DFT results

compound & space group & measured & method & average volume per atom [A^3/atom] \\
\hline
cubic CsGeI$_{3}$ & Pm$\bar{3}$m & CsGeI3 (R3m): volume = 42.79 Å³/atom (293 K, diffraction) & DFT-r2SCAN & 42 \\
ThPtSn & F$\bar{4}$3m & - & PET-OMat-S (machine-learned potential) & 26 \\